Ac1 Br7 Sn2 (space group Pm) / r2SCAN+rVV10 / volume per atom: 31.6 Å3/atom
Li5SrYbBi3 (space group I4mm) / r2SCAN+rVV10 / volume per atom: 23.7 Å3/atom
zirconium(IV) nitride (space group C2/m) / PBE / volume per atom: 13.7 Å3/atom; vs experimental value: Zr3N4 (I-43d): volume = 10.94 Å³/atom (diffraction)
Be1 Ce1 Pt1 (space group Pnma) / r²SCAN (remark: the magnetic order is undecided) / highest magnetic moment on any atom: 0.75 μB / magnetisation μ$_{0M}$: 0.18 T / abs((N_↑ − N_↓)/(N_↑ + N_↓)) at E$_{F}$: 60 % / FM stabilisation energy against the most favourable competing order: 1 meV per magnetic atom